Simulation summary

monoclinic ordered PdGe0.5Si0.5 [#11] (under uniaxial strain of +0.75% in the [010] direction) was studied in DFT-PBE, where its density of states within about 0.2 eV of the Fermi level equals 0.279 states/eV per atom.
rhombohedral Bi2RuFeO6 [#146] was studied in DFT-PBE, where its net magnetic moment equals 0.37 μB/atom.
A 2D sheet of Sb8Se6Te5S (under an in-plane biaxial strain of +2%) was studied in DFT-PBE (remark: doubtful), where its hole mass (harmonic mean over directions) equals 0.264 m_e.
Within PBE+D4, InBP2 [P-4m2] (+3% biaxial strain in the (001) plane, other dimensions held) is found to have a lowest optical phonon at the zone centre (negative if imaginary) of 117.6 cm⁻¹.
HfTaAl2 [P3m1] was studied in PET-MAD-S 1.6 (machine-learned potential), where its formation energy equals -0.05 eV/atom.
epsilon-TiH2 [#139] was studied in DFT-PBEsol, where its resistivity times mean free path, ρλ (along c) equals 13.73 10⁻¹⁶ Ω m² and its energy relative to the fluorite structure equals -2.71 meV/atom.
cubic SrMoO3 [Pm-3m] was studied in DFT-PBE, where its lattice constant a equals 3.997 Å, its density equals 6.021 g/cm³ and its mean distance to the nearest neighbour equals 2.164 Å. As measured, SrMoO3 (Pm-3m) has a = 3.975 Å (perovskite) and a density of 6.12 g/cm³ (perovskite, from unit-cell volume).
Within DFT (LDA), rhombohedral GaB12C2 [#166] (remark: doubtful: the average over energy may be far from the value at the Fermi level itself, and can even change the other way) is found to have a density of states within about 0.4 eV of the Fermi level of 0.126 states/eV per atom.
A sheet of GeSb2SeTe3 was studied in SCAN, where its mean electron effective mass equals 0.10 m_e.
Within TASK, MnZn3SeTe3 [Amm2] (at 4 GPa) is found to have a net magnetic moment of 0.62 μB/atom.
hexagonal WS2 [#194] (cell parameters taken from WSe2) was studied in rVV10 (remark: without LO-TO splitting), where its highest zone-center phonon frequency equals 389 cm-1. Measurements on WS2 (P63/mmc) find a highest zone-centre phonon of 438 cm⁻¹ (at 300 K, by infrared reflectance, on a pressed pellet).
cubic Mg2Sn (at 6 GPa) was studied in PBE0, where its calculated smallest direct gap equals 3.259 eV. Experiment gives Mg2Sn (Fm-3m) at ambient pressure a smallest direct gap of 1.2 eV.
Within DFT-PBEsol, trigonal CrTiTaN3 [#156] (remark: doubtful) is found to have a calculated band gap of 0.00 eV.
orthorhombic W3MoSe6Te2 [#25] was studied in DFT-r2SCAN (remark: doubtful), where its hole mass (harmonic mean over directions) equals 0.966 m_e.
Within r2SCAN+rVV10+SOC, orthorhombic Mo6BC3 [#38] is found to have a volume of 11.0 Å³/atom.
Within WC, SrSc2HfO6 [R32] (remark: doubtful: it includes the strain energy of another functional's geometry) is found to have a formation energy of -3.51 eV/atom.
Within optB88-vdW, monoclinic Pb6HgZnTe8 [#10] is found to have a formation energy of -0.36 eV/atom.
tetragonal CuZnO2 [#129] was studied in SCAN, where its density of states within about 0.2 eV of the Fermi level equals 0.298 states/eV per atom.
Within HSE06@PBE, tetragonal Rb2Na2OBr2 [#139] is found to have a calculated band gap of 2.44 eV.
YGa3N4 [Pm-3m] (on the lattice of YSc3N4) was studied in DFT-HSE06, where its calculated band gap equals 0.00 eV.
PbFCl-type CaFBr [#129] was studied in GW (G0W0@PBE), where its calculated smallest direct gap equals 7.678 eV.
Within rigid-ion Morse (force field), trigonal MgCo3O4 [#156] (remark: not the ground state) is found to have a shear modulus (Hill average) of 32.64 GPa, a Young's modulus (Hill average) of 89.62 GPa, an elastic constant C11 of 170.3 GPa, an elastic constant C12 of 109.2 GPa, an elastic constant C13 of 96.52 GPa and an elastic constant C33 of 129.6 GPa.
rhombohedral Hg2AsBr [#160] (cell parameters taken from Hg2AsI) was studied in DFT (LDA), where its lowest optical phonon at the zone centre (negative if imaginary) equals 17.51 cm⁻¹.
trigonal La2YSc3O9 [#164] (cell parameters taken from La2YAl3O9) was studied in DFT-PBE, where its mean distance to the nearest neighbour equals 2.034 Å and its mean distance from the Sc site to its 6 nearest neighbours equals 1.890 Å.